Computed values

compound & space group & system & experiment & theory & remark & result \\
\hline
SrHfO3 (strontium hafnate) & #74 & - & - & PET-MAD-S 1.6 (machine-learned potential) & - & volume per atom 13.7 Å³/atom \\
NaScHf2O6 & Pmm2 & - & - & GGA-PBEsol & - & ρ 6.461 g/cm3; avg. NN distance rNN 2.069 Å; lattice parameter a 3.979 Å; b 8.159 Å; lattice constant c 4.124 Å; mean Sc-site bond distance (CN = 4) 2.087 Å \\
HfTi3Si2Ge2 & Pm & -2.4% uniaxial strain along [100] & - & GGA-PBE & - & N(E) within ~0.2 eV of EF 0.291 states/eV per atom; energy difference ΔE with respect to the unstrained lattice 7.183 meV/atom; applied uniaxial stress (σ > 0 for tension) -5.940 GPa \\
WMo3N2 & C2/m & - & - & r²SCAN & - & d_min(N–first shell) 2.108 Å; longest N bond length in the first coordination shell 2.140 Å \\
WZrTe8 & #89 & - & - & GGA-PBE & - & ρ 7.012 g/cm3; avg. NN distance rNN 2.874 Å; lattice parameter a 6.608 Å; lattice constant c 7.029 Å; mean Zr-site bond distance (CN = 8) 2.980 Å \\
ordered GeS1.75Se0.25 & #160 & - & - & PET-OMAD-S (machine-learned potential) & - & c44 32.14 GPa; Poisson's ratio (Voigt–Reuss–Hill average) 0.230; vL (polycrystal) 4.932 km s⁻¹; transverse sound velocity vt of the polycrystalline aggregate 2.920 km s⁻¹; Debye temperature (elastic) 360.0 K \\
H3TeCCl3 & #14 & -2% uniaxial strain along [010] & - & PET-MAD-S 1.6+D3(BJ) (machine-learned potential) & - & energy difference ΔE with respect to the unstrained lattice 0.144 meV/atom; applied uniaxial stress (σ > 0 for tension) -0.145 GPa \\
LaScO3 & P3m1 & - & - & GGA-PBE & - & hole effective mass mh* harmonically averaged over directions 1.918 m0 \\
α-cesium lead bromide & - & +3% shear strain between [110] and [001] & - & GGA-PBEsol & - & avg. NN distance rNN 3.176 Å; d_min(Cs–first shell) 4.115 Å; longest Cs bond length in the first coordination shell 4.203 Å \\
half-Heusler FeTaSb & - & +1.5% uniaxial strain along [110] & - & GGA-PBE & - & energy difference ΔE with respect to the unstrained lattice 2.547 meV/atom; applied uniaxial stress (σ > 0 for tension) 3.152 GPa \\
ordered In0.5Al0.5Sb & #8 & +0.75% biaxial strain in the (010) plane & - & optB88-vdW & - & hole effective mass mh* harmonically averaged over directions 0.082 m0 \\
AlGaO3 & #160 & - & - & r²SCAN & - & volume per atom 9.5 Å³/atom \\
rock-salt strontium sulfide & #225 & at 1.5 GPa & - & TASK & - & me* 0.42 m0 \\
tetragonal PTO & #99 & - & highest zone-centre phonon = 626.8 cm⁻¹ (tetragonal perovskite, ceramic, 300 K, unpolarised Raman) & GGA-PBEsol & without LO-TO splitting & top zone-centre optical mode 659 1/cm \\
RbLuSeTe & Pmm2 & - & - & GGA-PBE & - & ρ 4.332 g/cm3; avg. NN distance rNN 2.925 Å; lattice parameter a 4.504 Å; b 4.775 Å; lattice constant c 8.324 Å; mean Rb-site bond distance (CN = 4) 3.475 Å \\
ordered Hf0.5Zr0.5O2 & #59 & -0.5% uniaxial strain along [100] & - & GGA-PBE & - & lattice parameter a 3.587 Å; b 3.617 Å; lattice constant c 10.51 Å; ρ 8.125 g/cm3; avg. NN distance rNN 2.069 Å; d_min(Hf–first shell) 2.062 Å \\